| Formula | Space group | Case | measured | Method | Remark | Result |
|---|---|---|---|---|---|---|
| CoPdGe4 | R-3m | -3% biaxial strain in the (0001) plane, other dimensions held | - | DFT (r2SCAN) | - | frequency of the lowest Γ-point optical mode (negative values denote imaginary frequencies) 63.85 cm^-1 |
| CdSe (cadmium(II) selenide) | R3m | - | CdSe (P63mc): electronic permittivity = 6.2; CdSe (phase not stated): refractive index = 2.55 (below the gap) | DFT (r2SCAN) | doubtful | average high-frequency dielectric constant 6.431; mean long-wavelength refractive index 2.536 |
| cassiterite (tin(IV) oxide) | - | +2.4% [001] uniaxial strain | unstrained SnO2 (P42/mnm): volume = 11.92 Å³/atom (diffraction) | rigid-ion Morse (force field) | - | volume per atom 12 Å³ per atom |
| Sn2SSeTe2 | C2 | - | - | vdW-DF3-opt1 | - | volume per atom 30 Å³ per atom |
| Cu2Sb-type MnAlGe | P4/nmm | +2% uniaxial strain along [001], other dimensions held | unstrained MnAlGe (Cu2Sb type, P4/nmm): saturation moment per atom = 0.567 μB (spontaneous moment) | DFT (r2SCAN) | - | net spin moment 0.8 μB per atom |
| CdB2O4 (cadmium metaborate) | Cccm | +1.6% [100] uniaxial strain | - | hybrid DFT (HSE06) | - | calculated band gap Eg 4.9 eV |
| CsNaZnS2 | C2/c | - | - | DFT-PBEsol | - | volume per atom 26 Å³ per atom |
| Hf2Ge | I4/mcm | +0.5% uniaxial strain along [110] | - | optB88-vdW | - | volume per atom 20 Å³ per atom |
| AgLaCoAl2 | P4/mmm | - | - | DFT (r2SCAN) | - | calculated density 5.906 g/cm3; mean NN distance 2.484 Å; lattice parameter along the a axis 4.491 Å; lattice parameter c 5.014 Å; mean distance d_avg of the 2 nearest atoms from the Ag site 2.507 Å |
| Zr4Ag | I4/mmm | - | - | DFT (r2SCAN) | - | lattice parameter along the a axis 3.204 Å; lattice parameter c 21.38 Å; calculated density 7.156 g/cm3; mean NN distance 3.081 Å |
| Bi2Sb2SSeTe4 | Cm | +2% [001] uniaxial strain | - | r2SCAN+D3(BJ) | - | maximum first-shell S–neighbour separation r_max 2.824 Å; mean transverse normal strain -0.648 % |
| Ag2HgGeS2Te2 | Fmm2 | lattice fixed to that of Ag2HgSnS2Te2 | - | HSE12+SOC | doubtful | calculated band gap Eg 0.6 eV |
| MgCu2SiS2Se2 | Fmm2 | - | - | DFT (LDA) | - | me* 0.17 m0 |
| Cd4GeS5 | I4/mmm | - | - | PET-MAD-S 1.6 (machine-learned potential) | - | frequency of the lowest Γ-point optical mode (negative values denote imaginary frequencies) -159.5 cm^-1 |
| CrCu3As2 | P-4m2 | - | - | DFT (r2SCAN) | - | lattice parameter along the a axis 3.826 Å; lattice parameter c 5.918 Å; calculated density 7.524 g/cm3; mean NN distance 2.452 Å |
| Ga2AlSb3 | F222 | - | - | AM05 | - | DOS near EF (about ±0.4 eV) 0.393 states/eV per atom |
| Sc2Mn2Ni3Ru | Fmmm | - | - | SevenNet-l3i5 (machine-learned potential) | - | bulk elastic modulus 138 GPa |
| Hg6MgS2Se5 | R3m | - | - | DFT-PBEsol | - | c44 12.35 GPa; Poisson's ratio νH in the Hill approximation 0.374; speed of sound (longitudinal, polycrystalline) 3.141 km/s; polycrystalline shear wave velocity 1.408 km/s; Debye characteristic temperature from elastic data 156.8 K |
| Ba3GeO5 | P-43m | - | - | PBEsol+D3 | - | E_f -2.6 eV atom⁻¹ |
| HfNb2TaN4 | P3m1 | lattice fixed to that of HfNb2VN4 | - | DFT-PBEsol | - | DOS near EF (about ±0.2 eV) 0.183 states/eV per atom |
| Mg3HgTe4 | P-43m | P = 2 GPa | - | SCAN | - | calculated band gap Eg 1.5 eV |
| dhcp Pd | P63/mmc | -0.8% uniaxial strain along [11-20] | - | LAK | - | DOS near EF (about ±0.2 eV) 2.278 states/eV per atom; mean Fermi velocity ⟨vF⟩ 2.159 10⁵ m/s; total energy per atom referenced to zero strain 0.100 meV/atom; uniaxial stress (+ tensile, − compressive) -0.070 GPa |
| TaPt | P4/mmm | - | - | DFT (LDA) | - | E_f -0.7 eV atom⁻¹ |
| HfSn3O8 | P-4m2 | -0.5% [001] uniaxial strain | - | DFT-PBEsol | without LO-TO splitting | highest Γ-point phonon frequency 737 cm^-1 |